GeSi₃O₈ in P3, under biaxial strain of +1.2% in the (0001) plane by DFT-PBEsol → mean atomic volume 16.7 Å3/atom
VTaO₅ in P2₁/m, -0.5% uniaxial deformation along [100] by PET-OMat-S (machine-learned potential) → mean atomic volume 13.3 Å3/atom [measured: unstrained VTaO5 (Pnma): volume = 16.19 Å³/atom (diffraction)]
Sn₃HfO₈ in P-42m by SCAN → mean atomic volume 11.2 Å3/atom
W2Co2CuAl3 in Pmmm, at 12 GPa by DFT-PBE → mean atomic volume 12.7 Å3/atom
NiRuGe₂ in P2₁, at a pressure of 12 GPa by DFT (r2SCAN) → mean atomic volume 12.6 Å3/atom
SnC₂O₆ in C222, at a pressure of 2.5 GPa by MACE-MPA-0 (machine-learned potential) → mean atomic volume 10.8 Å3/atom
Ti₂SnSrSe₆ in P4/mmm by DFT-PBE → mean atomic volume 25.2 Å3/atom
copper(II) telluride in F-43m by DFT (r2SCAN) → mean atomic volume 24.9 Å3/atom [measured: CuTe (Pmmn): volume = 21.37 Å³/atom (diffraction)]
CrWO₆ in Pm by PBE+D3(BJ) → mean atomic volume 15.0 Å3/atom
rocksalt caesium bromide in Fm-3m, at a pressure of 3 GPa by DFT-PBE → mean atomic volume 42.2 Å3/atom
VTiO₄ in Pmmm, under biaxial strain of -1.5% in the (001) plane by CHGNet 0.3.0 (machine-learned potential) → mean atomic volume 10.3 Å3/atom
ZnHgCdSe₃ in P3m1 by DFT (r2SCAN) → mean atomic volume 27.0 Å3/atom
niobium(IV) oxide in C2/m, under biaxial strain of +2.25% in the (001) plane by PET-OMAD-S (machine-learned potential) → mean atomic volume 13.7 Å3/atom [measured: unstrained NbO2 (I41/a): volume = 11.69 Å³/atom (diffraction)]
zirconium(IV) sulfide in P2₁/c, +1.5% uniaxial deformation along [001] by GFN1-xTB (tight binding) → mean atomic volume 21.2 Å3/atom
TiW₃Si₈ in Immm by DFT-PBEsol → mean atomic volume 13.5 Å3/atom
zinc-blende GaSb in F-43m by DFT-PBEsol → mean atomic volume 28.5 Å3/atom